Computed values

We ran RPBE on beta-quartz silicon dioxide (remark: doubtful: it includes the strain energy of another functional's geometry) and found that its formation energy is -2.65 eV per atom. As measured, SiO2 (phase not stated) has a formation enthalpy of -910.7 kJ/mol (298 K).
We ran GFN1-xTB (tight binding) on orthorhombic AlB7N8 (space group Fmm2) (at 2 GPa) and found that its mean atomic volume is 9.4 Å^3/atom.
We ran PBEsol on tetragonal As2Ru2Sr (space group I4/mmm) and found that its ρ_0λ along c is 17.84 10⁻¹⁶ Ω m².
We ran GW (G0W0 from PBE) on Sn2ZrTiO6 (space group P4mm) and found that its computed E_g (direct) is 2.984 eV.
We ran PET-OMAD-S (machine-learned potential) on tetragonal GaN3Sc2 (space group I4/mmm) (on the lattice of Sc2InN3) and found that its elastic constant C44 is 141.2 GPa, its VRH Poisson's ratio is 0.188, its aggregate compressional wave velocity V_P is 7.596 km/s, its transverse elastic wave velocity in the polycrystal is 4.711 km/s and its Debye temperature (elastic) is 682.5 K.
When zinc-blende gallium(III) nitride is calculated with GW (G0W0 from PBE), the computed E_gap is 2.42 eV. When it is measured, the band gap is 3.3 eV (zincblende, 0 K, direct).
We ran PBE on orthorhombic Cs2F3I3Pb2 (space group Pmm2) (remark: doubtful) and found that its reciprocal of the direction-averaged inverse hole effective mass is 1.072 m0.
When monoclinic ordered ZnSnP1.5As0.5 (space group C2) (+1% biaxial strain in the (010) plane) is calculated with PBEsol, the reciprocal of the direction-averaged inverse hole effective mass is 0.119 m0, the E_strained − E_unstrained is 1.349 meV/atom and the mean in-plane normal stress in the tension-positive convention is 1.000 GPa.
When wurtzite aluminum nitride (at 9 GPa) is calculated with LDA, the average electronic part of the relative permittivity is 4.468, the mean long-wavelength refractive index is 2.114 and the linear birefringence (e-ray index minus o-ray index) is 0.052. Measurements on AlN (P63mc) at ambient pressure find an electronic permittivity of 4.6 and a refractive index of 2.15 (at 413.3 nm).
We ran PBE on orthorhombic B2C2Cr (space group Pnnm) and found that its magnetic moment is 0.00 Bohr magnetons per atom.
When tetragonal ordered Ga0.4Al0.6As (space group I-4m2) (at 6 GPa) is calculated with TPSS, the mean atomic volume is 21.6 Å^3/atom.
We ran PBE on tetragonal Fe3Ni5Zn2 (space group P4/mmm) (+1.5% biaxial strain in the (001) plane, other dimensions held) and found that its average distance from each atom to its closest neighbor is 2.531 Å, its minimum first-shell coordination distance d_min of Fe is 2.513 Å and its longest Fe bond length in the first coordination shell is 2.619 Å.
When BaBe3O4 (space group P-62c) is calculated with r2SCAN, the mean atomic volume is 10.8 Å^3/atom.
When hexagonal STaTe (space group P-6m2) is calculated with rev-vdW-DF2, the ρ is 8.394 g/cm3, the average distance from each atom to its closest neighbor is 2.650 Å, the a-axis length is 3.418 Å, the c-axis lattice parameter is 13.32 Å and the mean distance d_avg of the 6 nearest atoms from the Ta site is 2.650 Å.
When tetragonal AgBS2 (space group I-42d) is calculated with PBEsol, the reciprocal of the direction-averaged inverse hole effective mass is 0.758 m0.
When cubic Cl3CsHg (space group Pm-3m) is calculated with SCAN, the mean atomic volume is 30.0 Å^3/atom. Measurements on it find a volume of 32.20 Å³/atom (diffraction).